Simulation summary

Calculations on triclinic Bi3 Cl10 Te2 in No. 2 with r2SCAN+rVV10 (remark: without LO-TO splitting) yield a highest Γ-point phonon frequency of 309 cm-1.

With hybrid DFT (HSE06), we obtain for orthorhombic Au1 K1 S1 in No. 63 an atomic volume of 29 Å³ per atom. As measured, it has a volume of 26.89 Å³/atom (diffraction).

With r2SCAN+rVV10, we obtain for orthorhombic Cr1 I1 Se1 in No. 59 (remark: the magnetic order is undecided) a net magnetic moment μ of 1.0 μB/atom.

With r2SCAN+rVV10, we obtain for tetragonal La2 Sn1 in No. 140 a formation energy of -0.7 eV/atom.

Calculations on YPtSi in P-6m2 with r2SCAN with spin-orbit coupling yield an average spin splitting at the Fermi level (r2SCAN) of 161 meV.

Calculations on orthorhombic Cd1 Cs1 Lu1 Te3 in No. 63 with r2SCAN+rVV10 with independent particles and r2SCAN+rVV10's gap yield an ε_∞ (IPA) of 6.85 and a spread of the absorption onset energy E_onset between polarisations of 0.62 eV.

With DFT-PBEsol, we obtain for tetragonal Ba1 P2 Rh2 in No. 139 an electron-phonon resistivity at 300 K of 32 μΩ-cm.

Calculations on cubic Ba2 Ca1 O6 U1 in No. 225 with hybrid DFT (HSE06) yield a calculated minimum direct band gap of 4.16 eV.

With Boltzmann equation in r2SCAN, we obtain for trigonal Ga5 O14 Sm3 Ti1 in No. 143 (temperature: 300) a Tr(κ_L)/3 (r2SCAN, T = 300 K) of 1.67 W/(m·K), a minimum over directions of the lattice thermal conductivity κ_l at 300 K from r2SCAN Boltzmann transport of 1.36 W/(m·K), a max-to-min anisotropy ratio of the phonon thermal conductivity at 300 K from r²SCAN BTE calculations of 1.68, a mean phonon Γ/ω (r2SCAN, 300 K) of 3.5 % and a ratio of coherence conductivity κ_c to total lattice thermal conductivity κ_L at 300 K (BTE with the r2SCAN functional) of 35 %.

Calculations on epsilon-vanadyl phosphate in No. 9 with G₀W₀@r2SCAN yield a calculated spin-orbit-corrected G0W0 minimum direct gap of 3.76 eV and a lowest direct bandgap relative to the fundamental bandgap (one-shot GW with spin-orbit interaction) of 0.02 eV.

With r2SCAN+D4, we obtain for trigonal yttrium oxyfluoride (YOF) in No. 164 a low-frequency dielectric constant of 10.

With Boltzmann equation in r2SCAN, we obtain for rhombohedral B2 Li1 Nb1 O6 in No. 148 (temperature: 300, grain: 20) an average phonon broadening relative to mode frequency at 300 K from the BTE with the r2SCAN functional of 14.9 %.

Calculations on rhombohedral Br2 C2 Nb4 P1 in No. 160 with r2SCAN+rVV10 yield a net magnetic moment μ of 0.0 μB/atom.

With DFT (r2SCAN), we obtain for KNaPO3F in P21/m an atomic volume of 15 Å³ per atom.

With rev-vdW-DF2, we obtain for PtP2S7 in C2 an atomic volume of 25 Å³ per atom.

With DFT (r2SCAN), we obtain for hexagonal K1 Nb3 S6 in No. 182 a calculated density of 3.50 g cm⁻³, a signed distance to the hull of all other phases (positive above) of -19 meV atom⁻¹, an atomization energy per atom of 5.19 eV/atom and a total density of states (TDOS) at E_F of 0.53 per eV per atom.

Calculations on orthorhombic Ge1 Hf1 Si1 in No. 63 (compare: mixture) with RPBE yield a RPBE band gap of 0.00 eV.

With DFT (r2SCAN), we obtain for hexagonal N2 Na1 Re1 in No. 194 a calculated density of 9.38 g cm⁻³ and a signed distance to the hull of all other phases (positive above) of -156 meV atom⁻¹.

With r2SCAN+rVV10, we obtain for LiY3SiSe6S in P63 a lowest zone-centre optical mode frequency of 48 cm-1, a frequency of the highest optical mode at the Γ point (LO–TO splitting included) of 528 cm-1 and a mean polar phonon frequency of 124 cm-1.

With r2SCAN+rVV10 with independent particles and HSE06's gap, at long wavelengths, we obtain for rhombohedral Ba1 Na2 P2 Rb2 in No. 166 an IPA birefringence Δn(0) in the static limit of 0.361 and an independent-particle refractive index in the long-wavelength limit of 2.80.

With DFT (r2SCAN), we obtain for rhombohedral Ga1 Ge1 P1 Si1 in No. 160 a net magnetic moment μ of 0.0 μB/atom.

Calculations on triclinic As2 Ba1 Mg1 O7 in No. 2 with the Bethe-Salpeter equation (on r2SCAN's bands, from G0W0's gap) yield a calculated energy of the lowest optically active exciton (with E_g from G0W0) of 5.90 eV.

Calculations on WC in P63/mmc with DFT (r2SCAN) yield a calculated density of 15.77 g cm⁻³, an atomization energy per atom of 7.88 eV/atom and a total density of states (TDOS) at E_F of 0.256 per eV per atom. Experimentally, WC (P-6m2) has a cohesive energy of 376 kcal/mol. Experimentally, WC (hexagonal, P-6m2) has a density of 15.55 g/cm³ (theoretical density).

Calculations on monoclinic Ga1 Ge1 N1 Sr2 in No. 11 with r2SCAN+rVV10 yield a formation energy of -0.8 eV/atom.

With derived from a calculation of effective masses (r2SCAN on HSE06+D3's structure, without spin-orbit coupling), we obtain for trigonal hafnium diselenide (HfSe₂) in No. 164 an average in-plane hole effective mass (r2SCAN) of 1.56 m_e.

With r2SCAN+rVV10, we obtain for tetragonal Ge1 In1 Li1 S4 in No. 82 a formation energy of -0.8 eV/atom.

With DFT (r2SCAN), we obtain for tetragonal Ca1 Pb1 Tl2 in No. 99 a calculated density of 9.51 g cm⁻³, a signed distance to the hull of all other phases (positive above) of 10 meV atom⁻¹, an atomization energy per atom of 2.59 eV/atom and a total density of states (TDOS) at E_F of 0.51 per eV per atom.

With DFT (r2SCAN), we obtain for triclinic C4 O5 Zr1 in No. 1 a high-frequency dielectric constant ε_∞ of 3.82.

With DFT-PBEsol, we obtain for cubic N1 Ni3 Tl1 in No. 221 a formation energy of 0.0 eV/atom.

With DFT (r2SCAN), we obtain for trigonal calcium chloride iodide (CaICl) in No. 156 a calculated band gap of 4.4 eV.

With DFT (r2SCAN), we obtain for NaCu3Te2 in C2/m a calculated density of 5.98 g cm⁻³, a signed distance to the hull of all other phases (positive above) of 36 meV atom⁻¹ and an atomization energy per atom of 3.20 eV/atom.

With r2SCAN+rVV10, we obtain for Cs3RbAgAu3 in R-3m a net magnetic moment μ of 0.0 μB/atom.